[HSE06] orthorhombic Hf2TaNbSi2 (Pma2), superlattice with a 1 + 1 repeat: near-Fermi-level density of states (DOS, window half-width ≈ 0.4 eV) = 0.421 states/eV per atom
[r2SCAN] PbSnSe2, two-dimensional structure, bilayer, parallel stacking, Pb over Sn: theoretical Eg = 0.00 eV
[r2SCAN] orthorhombic LaYIr2Zn (Pmmn), superlattice with a 2 + 2 repeat: formation energy per atom = -0.80 eV atom⁻¹
[SG4] CdPbP2 (I-42d): formation energy per atom = 0.17 eV atom⁻¹
[HSEsol] zircon DyVO4: largest atomic spin magnetic moment = 4.945 μB [measured: ordered moment 9 μB (for Dy, 1.85 K)]
[PBEsol] trigonal FeNi2 (P-3m1): theoretical Eg = 0.00 eV
[PBEsol] rhombohedral PtAuAg2 (R3m): near-Fermi-level density of states (DOS, window half-width ≈ 0.4 eV) = 0.355 states/eV per atom
[TM] tetragonal Pt6AgAu (P4/mmm), superlattice with a 2 + 2 repeat (remark: doubtful: it includes the strain energy of another functional's geometry): formation energy per atom = 0.04 eV atom⁻¹
[r²SCAN+rVV10] trigonal InAsSSe2 (P3m1): lattice parameter a = 3.823 Å, cell length c = 9.225 Å, density ρ = 5.399 g/cc, mean distance to the closest neighbouring atom = 2.650 Å, average distance between S and its 6 nearest neighbours = 2.773 Å
[r2SCAN] Pb2Bi2S5, two-dimensional structure, two monolayers stacked with a 180° twist, sulfur above deeper-lying sulfur: ionization potential (IP) = 6.28 eV
[r2SCAN] CoGe2 (I4/mcm): lattice parameter a = 5.709 Å, cell length c = 5.028 Å, density ρ = 8.276 g/cc, mean distance to the closest neighbouring atom = 2.488 Å, average distance between Ge and its 15 nearest neighbours = 2.860 Å [measured: CoGe2 (face-centered orthorhombic): density 7.5 g/cm³]
[PBEsol+SOC] Co3Pt (I4/mmm): near-Fermi-level density of states (DOS, window half-width ≈ 0.4 eV) = 1.185 states/eV per atom, largest atomic spin magnetic moment = 1.678 μB, max. abs. orbital moment on a single atom = 0.075 μB
[PBEsol] monoclinic Co2Ni3Pt3Al4 (Pc), superlattice with a 2 + 2 repeat: density ρ = 10.78 g/cc, mean distance to the closest neighbouring atom = 2.479 Å, lattice parameter a = 5.275 Å, cell parameter along the b axis = 5.410 Å, cell length c = 10.88 Å, conventional unit cell angle β = 101.8 °
[r2SCAN] tetragonal CaCoSi (P4/nmm): near-Fermi-level density of states (DOS, window half-width ≈ 0.4 eV) = 0.540 states/eV per atom
[PBEsol] tetragonal CoSn2 (I4/mcm): formation energy per atom = -0.14 eV atom⁻¹
[vdW-DF-C09] L10 TaIr (remark: doubtful: it includes the strain energy of another functional's geometry): formation energy per atom = -0.61 eV atom⁻¹
[rigid-ion Morse (force field)] rock salt MnO (remark: not the ground state): mean atomic volume = 10.9 Å^3/atom [measured: volume 10.99 Å³/atom (diffraction)]
[SevenNet-l3i5 (machine-learned potential)] monoclinic BaSrIn2Sn2H2 (Pm), superlattice with a 1 + 1 repeat: Hill-averaged shear modulus GH = 11.71 GPa, polycrystalline Young's modulus (Hill) = 31.31 GPa, Poisson's ratio (Hill) = 0.337, polycrystalline longitudinal elastic wave velocity vl = 2.974 km/s, shear sound speed (polycrystalline) = 1.475 km/s, ΘD (elastic) = 164.8 K
[r2SCAN] cubic TiRhNi4 (F-43m): formation energy per atom = -0.27 eV atom⁻¹
[PBEsol] monoclinic Ti2CdAu (P21/m), superlattice with a 2 + 2 repeat: theoretical Eg = 0.00 eV
[HSE03] tetragonal MnCuCo4Sn2 (P4/mmm), superlattice with a 1 + 1 repeat (remark: doubtful: it relaxed to a cell whose proportions differ from the given one's by over 8%): net spin moment = 1.40 Bohr magnetons per atom
[PBEsol] Ti4Ni3Pt3 (C2/m), 2 + 2 superlattice: near-Fermi-level density of states (DOS, window half-width ≈ 0.4 eV) = 0.768 states/eV per atom
[PBEsol] cubic Cs2RuI6 (Fm-3m): net spin moment = 0.22 Bohr magnetons per atom
[PBEsol] C15 TiCo2: near-Fermi-level density of states (DOS, window half-width ≈ 0.4 eV) = 1.388 states/eV per atom
[PET-OMat-S (machine-learned potential)] MgZrCo4 (F-43m): Hill-averaged shear modulus GH = 51.67 GPa, polycrystalline Young's modulus (Hill) = 137.4 GPa, elastic constant C11 = 189.8 GPa, elastic constant C12 = 106.9 GPa, elastic constant C44 = 59.90 GPa, Poisson's ratio (Hill) = 0.330
[PET-OMat-S (machine-learned potential)] tetragonal TaNbFe4Pt2 (P4/mmm), superlattice with a 1 + 1 repeat: Hill-averaged shear modulus GH = 78.81 GPa, polycrystalline Young's modulus (Hill) = 183.0 GPa, elastic constant C11 = 165.4 GPa, elastic constant C12 = 98.09 GPa, elastic constant C13 = 49.02 GPa, elastic constant C33 = 117.7 GPa
[HSE12s] orthorhombic Zr2SnPt (Amm2), superlattice with a 3 + 3 repeat: theoretical Eg = 0.00 eV
[PBEsol] rhombohedral Ti2ZnN (R-3m): mean atomic volume = 12.7 Å^3/atom
[PET-OMAD-S (machine-learned potential)] tetragonal MgZr2In (P4/mmm): compression modulus = 82 GPa
[AM05] Ti4SnSb (P-3m1), 2 + 2 superlattice: near-Fermi-level density of states (DOS, window half-width ≈ 0.4 eV) = 1.088 states/eV per atom
[PET-OMat-S (machine-learned potential)] tetragonal MnPd4Cu3 (P4/mmm): mean atomic volume = 13.9 Å^3/atom
[PBEsol] tetragonal KAu2P (I-42d): formation energy per atom = -0.32 eV atom⁻¹